Computed values

Task: estimate the HSE12s result for hexagonal perovskite barium nickel trioxide.
Answer: computed energy band gap 3.53 eV

Task: estimate the DFT-PBEsol result for AlTaO4 (aluminum orthotantalate) (Cmmm, No. 65) (keeping the GaTaO4 lattice).
Answer: computed energy band gap 1.89 eV

Task: estimate the DFT-HSE06 result for Cs2NaAsBr6 (Fm-3m).
Answer: computed energy band gap 3.22 eV

Q: What does DFT-PBEsol give for CdMgSTe (R3m, No. 160) (ε_biax = +2% in the (0001) plane, all other strains zero)?
A: The computed energy band gap is 0.78 eV.

Q: What does HSE06+D3(BJ) give for HfMo2S8W (P-6m2, No. 187) (keeping the WTiMo2S8 lattice)?
A: The computed energy band gap is 0.00 eV.

Q: What does DFT-r2SCAN give for Cl6CsInK2 (R3, No. 146) (biaxial ε∥ = +2%, (0001) plane)?
A: The computed energy band gap is 4.38 eV.

Q: What does GW (G₀W₀@r2SCAN) give for PS3Zn (R-3, No. 148)?
A: The computed energy band gap is 3.59 eV.
Measurements on PS3Zn (C2/m) find a band gap of 3.4 eV.

Q: What does GW (G₀W₀@r2SCAN) give for AuC4N4Rb3 (R3c, No. 161)?
A: The computed energy band gap is 6.78 eV.